DFT results

Formula & Space group & Case & Theory & Remark & Result & experiment \\
\hline
TaNb2SiGe & Cmmm & 2 + 2 superlattice & DFT-PBEsol & - & E$_f$ -0.59 eV atom⁻¹ & - \\
Cd-Ti-Al-Ga compound CdTiAlGa & Pmmm, #47 & SL with (m, n) = (1, 1) & MACE-MPA-0 (machine-learned potential) & - & cell volume per atom 16.8 A^3/atom & - \\
C2 Cu2 N2 S1 Se1 & Pm, #6 & SL with (m, n) = (3, 3) & DFT-PBEsol & doubtful & CBM effective mass 0.51 m₀ & - \\
In2Ga2P2AsSb & C2 & 1 + 1 superlattice & DFT-r2SCAN & - & CBM effective mass 0.05 m₀ & - \\
As1 Cu1 Si1 Te1 & R3m, #160 & - & PET-OMat-S (machine-learned potential) & - & E$_f$ 0.00 eV atom⁻¹ & - \\
Ir3Rh3Sn2 & R-3m & 1 + 1 superlattice & DFT-r2SCAN & - & ρ 15.17 g/cm3; average nearest-neighbor distance 2.790 Å; unit-cell parameter a 5.580 Å; lattice parameter c 13.67 Å; average distance d$_{avg}$ from Rh to the 12 nearest atoms 2.790 Å; average distance d$_{avg}$ from Ir to the 12 nearest atoms 2.790 Å & - \\
chalcopyrite CuAlS2 & I-42d & - & PBEsol+D3(BJ) & - & cell volume per atom 17.7 A^3/atom & volume 18.38 Å³/atom (diffraction) \\
Hg2 In1 Li1 S2 Se2 & P$\bar{4}$, #81 & SL with (m, n) = (2, 2) & DFT-PBEsol & - & calculated band gap 0.64 eV & - \\
calcium cobalt tin silicide (Ca$_2$Co$_2$SnSi) & P2$_1$/m, #11 & SL with (m, n) = (2, 2) & DFT-PBEsol & - & ρ 4.865 g/cm3; average nearest-neighbor distance 2.527 Å; unit-cell parameter a 7.133 Å; length of lattice vector b 4.033 Å; lattice parameter c 8.181 Å; lattice parameter β (conventional cell) 90.13 ° & - \\
MnCuCo4Sn2 & P4/mmm & 1 + 1 superlattice & DFT-HSE06 & doubtful: it relaxed to a cell whose proportions differ from the given one's by over 8% & cell volume per atom 14.9 A^3/atom & - \\
barium copper germanide (BaCuGe$_2$) & Cmcm, #63 & - & DFT-r2SCAN & - & cell volume per atom 22.7 A^3/atom & - \\
scandium cobalt iridium boride (Sc$_2$Co$_3$Ir$_3$B$_4$) & P6/mmm, #191 & SL with (m, n) = (2, 2) & DFT-r2SCAN & - & E$_f$ -0.52 eV atom⁻¹ & - \\